orthorhombic Ga2O4Sn (space group Ama2), +4.5% shear strain between [001] and [100]; LDA; energy relative to the unstrained cell 3.403 meV/atom; shear stress 1.681 GPa
cubic scandium(III) nitride, -0.75% biaxial strain in the (001) plane; PBEsol; energy relative to the unstrained cell 2.099 meV/atom; mean in-plane stress, positive in tension -3.834 GPa
hexagonal H6LaO6Y (space group P-6), -1.2% biaxial strain in the (0001) plane; r2SCAN; hole mass (harmonic mean over directions) 1.065 m_e; energy relative to the unstrained cell 1.206 meV/atom; mean in-plane stress, positive in tension -1.408 GPa
trigonal O14Pb3Sb2WZn3 (space group P321); CHGNet 0.3.0 (machine-learned potential); volume 15.7 Å³/atom
monoclinic Mg4SSeTe2 (space group Cm); PET-OMAD-S (machine-learned potential); formation energy -1.04 eV/atom
hexagonal Au2CuSn3 (space group P6_3/mcm); PBE; density of states within about 0.4 eV of the Fermi level 0.376 states/eV per atom; shear modulus (Hill average) 28.37 GPa; Young's modulus (Hill average) 75.51 GPa; elastic constant C11 103.4 GPa; elastic constant C12 61.88 GPa; elastic constant C13 48.02 GPa
trigonal MoS2Se2W (space group P3m1); LDA; formation energy -0.87 eV/atom
orthorhombic ordered Ga0.25Al0.75As (space group Amm2), -2.4% biaxial strain in the (100) plane; PBEsol; energy relative to the unstrained cell 12.59 meV/atom; mean in-plane stress, positive in tension -3.676 GPa
rhombohedral Al2Te3 (dialuminum tritelluride) (space group R3), +1.5% shear strain between [1-100] and [0001]; LDA (remark: doubtful); mean electron effective mass 0.29 m_e
4H-carborundum, +0.5% biaxial strain in the (10-10) plane; PBEsol; energy relative to the unstrained cell 0.851 meV/atom; mean in-plane stress, positive in tension 2.701 GPa
alpha-trisilicon tetranitride, -0.5% biaxial strain in the (0001) plane; PBEsol; hole mass (harmonic mean over directions) 1.394 m_e; energy relative to the unstrained cell 0.845 meV/atom; mean in-plane stress, positive in tension -2.400 GPa
α-PbO2-type SnO2 (space group Pbcn), -2.25% uniaxial strain along [100], other dimensions held; r2SCAN; static dielectric constant 11.4; vs lab value: unstrained SnO2 (cassiterite, P42/mnm): static permittivity = 14 (natural mineral, dielectric-liquid separation method)
B1 zirconium(III) nitride, -2.4% uniaxial strain along [110], other dimensions held; rev-vdW-DF2; density of states within about 0.2 eV of the Fermi level 0.320 states/eV per atom; mean Fermi velocity 10.36 10⁵ m/s; energy relative to the unstrained cell 9.927 meV/atom; uniaxial stress, positive in tension -11.42 GPa
ordered WS1.5Se0.5, 2D slab, -1.5% uniaxial strain along a shortest lattice vector; HSE06@PBE; computed smallest direct gap 2.424 eV
GeSb2Te4 (GST-124), 2D slab; HSE06@PBE; computed band gap 0.71 eV
tetragonal As3RbZn4 (space group P4/mmm), -0.8% uniaxial strain along [110]; PBEsol; computed band gap 0.00 eV; vs lab value: unstrained As3RbZn4 (P4/mmm): band gap = 0.58 eV (polycrystal, Arrhenius fit of intrinsic resistivity above 595 K)
GaScO3 (space group R-3); SevenNet-0 (machine-learned potential); formation energy -2.69 eV/atom
rhombohedral LiO3W (space group R-3c); PBEsol; bulk modulus 151 GPa
monoclinic ordered Sn0.25Si0.75O2 (space group C2); rigid-ion Morse (force field); volume 14.8 Å³/atom
monoclinic Ge2SSe5Sn6Te2 (space group Pm); r2SCAN; lattice constant a 9.524 Å; lattice constant b 4.090 Å; lattice constant c 12.64 Å; density 5.606 g/cm³; mean distance to the nearest neighbour 2.695 Å; β of the conventional cell 112.1 °
Fe6PtNi (space group P4/mmm); vdW-DF-cx; net magnetic moment 2.16 μB/atom
tetragonal ordered Mg0.5Zn0.5O (space group P-4m2); PBEsol; density 4.273 g/cm³; mean distance to the nearest neighbour 1.971 Å; lattice constant a 3.248 Å; lattice constant c 4.483 Å; mean distance from the Mg site to its 4 nearest neighbours 1.968 Å
tetragonal Bi2O2Se (bismuth oxyselenide) (space group I4/mmm), -4.5% uniaxial strain along [001], other dimensions held; PBE+D3(BJ); lowest optical phonon at the zone centre (negative if imaginary) 63.30 cm⁻¹
rhombohedral Au5Sn (space group R32); PBE; formation energy -0.04 eV/atom; vs lab value: formation enthalpy = -34.8 kJ/mol, or -0.0601 eV/atom (ζ′, hcp)
TiTaSi4 (space group Amm2); PBEsol; lattice constant a 3.575 Å; lattice constant b 3.529 Å; lattice constant c 13.56 Å; density 6.622 g/cm³; mean distance to the nearest neighbour 2.503 Å; shortest distance from Ta to its first shell of neighbours 2.609 Å
tetragonal Co2FeMn (space group P4/mmm); PBEsol; volume 11.1 Å³/atom
cubic AgF3Rb (space group Pm-3m), +1% uniaxial strain along [111]; LDA; volume 15.5 Å³/atom; vs lab value: unstrained AgF3Rb (I4/mcm): volume = 16.94 Å³/atom (diffraction)
trigonal ordered In0.5Al0.5P (space group P3m1), -2% biaxial strain in the (11-20) plane; PBEsol; energy relative to the unstrained cell 8.310 meV/atom; mean in-plane stress, positive in tension -2.890 GPa
cubic Cs2ZrI6 (cesium hexaiodozirconate) (space group Fm-3m), +1.6% biaxial strain in the (001) plane, other dimensions held; PBE0@PBE; computed band gap 3.72 eV
monoclinic PtSnTe4 (space group P2/m); PBE; density of states within about 0.2 eV of the Fermi level 0.369 states/eV per atom
orthorhombic O8PbSc4Sr (space group Amm2); r2SCAN; hole mass (harmonic mean over directions) 1.753 m_e
rorisite (CaFCl) (space group P4/nmm), +2.4% biaxial strain in the (100) plane; PBE0@PBE; computed band gap 8.08 eV